DFT results

crystal  symmetry  functional  result  experimental value
zinc-blende InSb  F-43m  r2SCAN meta-GGA  tensile modulus (isotropic) 57.3 GPa; ν_iso 0.276; C11 62.7 GPa; C12 32.8 GPa; C13 32.8 GPa; C33 62.7 GPa  Young's modulus 61.9 GPa (zincblende, isotropic polycrystal average), Poisson's ratio 0.27 (sphalerite), C11 67 GPa (zincblende, single crystal, 298 K, adiabatic), C12 36.7 GPa (single crystal, 298 K, adiabatic)
hcp Sc  P63/mmc  r2SCAN meta-GGA  tensile modulus (isotropic) 91.7 GPa; ν_iso 0.232; C12 43.2 GPa; C13 21.2 GPa; C33 123 GPa; C44 35.4 GPa  Young's modulus 74.4 GPa (CRC handbook value), Poisson's ratio 0.28 (α), C12 39.7 GPa (single crystal), C13 29.4 GPa (α, close-packed hexagonal, single crystal, 300 K), C33 107 GPa (295 K, measured values compiled by Hearmon), C44 27.7 GPa (295 K, measured values compiled by Hearmon)
wurtzite cadmium selenide  -  r2SCAN meta-GGA  tensile modulus (isotropic) 41.0 GPa; C11 72.6 GPa; C12 44.0 GPa; C13 37.1 GPa; C33 81.9 GPa  Young's modulus 50 GPa, C11 74.1 GPa (hexagonal, single crystal, constant electric field), C12 45.2 GPa (hexagonal, single crystal, constant electric field), C13 39.3 GPa (single crystal, 298 K), C33 81.7 GPa (hexagonal, 298 K, ultrasound)
cadmium chromium selenide spinel  -  r2SCAN meta-GGA  tensile modulus (isotropic) 74.8 GPa; ν_iso 0.331; C11 97.9 GPa; C12 61.4 GPa; C13 61.4 GPa; C33 97.9 GPa  -
α-tungsten monoboride  -  r2SCAN meta-GGA  tensile modulus (isotropic) 551 GPa; ν_iso 0.248; C11 599 GPa; C12 244 GPa; C13 242 GPa; C33 622 GPa  WB (β, orthorhombic Bf CrB-type, Cmcm): Young's modulus 608 GPa
zinc-blende boron phosphide  F4̄3m  r2SCAN meta-GGA  tensile modulus (isotropic) 389 GPa; ν_iso 0.116; C12 72.5 GPa; C13 72.5 GPa; C44 198 GPa; C66 198 GPa  Young's modulus 324 GPa, Poisson's ratio 0.19, C12 100 GPa (zincblende, 298 K, Brillouin scattering), C44 160 GPa (zincblende, 298 K, Brillouin scattering)
Ca₄GdO(BO₃)₃ (GdCOB)  Cm  r2SCAN meta-GGA  tensile modulus (isotropic) 116 GPa; C12 68.6 GPa; C13 85.2 GPa; C33 168 GPa; C66 52.5 GPa  -
AuGa2  Fm-3m  r2SCAN meta-GGA  tensile modulus (isotropic) 53.0 GPa; ν_iso 0.398; C11 102 GPa; C12 78.7 GPa; C13 78.7 GPa; C33 102 GPa  -
cubic indium oxide  -  r2SCAN meta-GGA  tensile modulus (isotropic) 171 GPa; ν_iso 0.330; C11 252 GPa; C12 125 GPa; C13 125 GPa; C33 252 GPa  In2O3 (phase not stated): Young's modulus 160.03 GPa (film, 298 K, crystallised by plasma bombardment at -800 V bias, on glass, 30 nm indentation depth, nanoindentation)
hcp Re  P63/mmc  r2SCAN meta-GGA  tensile modulus (isotropic) 473 GPa; ν_iso 0.299; C11 657 GPa; C12 291 GPa; C13 228 GPa; C33 716 GPa  Young's modulus 482.7 GPa, Poisson's ratio 0.296 (polycrystal, 293 K), C11 616 GPa (hcp), C12 277 GPa (hexagonal, single crystal, 293 K, ultrasonic), C13 206 GPa (single crystal, 300 K), C33 683.5 GPa (hexagonal, single crystal, 298 K)
B2 CuZn  -  r2SCAN meta-GGA  tensile modulus (isotropic) 109 GPa; ν_iso 0.365; C11 146 GPa; C12 129 GPa; C13 129 GPa; C33 146 GPa  Poisson's ratio 0.356 (298 K, adiabatic, Hill average of single-crystal elastic constants, ultrasonic), C11 127.9 GPa (beta-brass, single crystal, 298 K, ultrasonic pulsing), C12 109.7 GPa (298 K, adiabatic); CuZn (bcc): Young's modulus 98.067 GPa (polycrystal)
Au (gold)  -  r2SCAN meta-GGA  tensile modulus (isotropic) 53.4 GPa; C11 168 GPa; C12 146 GPa; C13 146 GPa; C33 168 GPa  Young's modulus 78 GPa (293 K), C11 192.3 GPa (single crystal, 300 K, adiabatic), C12 157 GPa (single crystal, 298 K, adiabatic)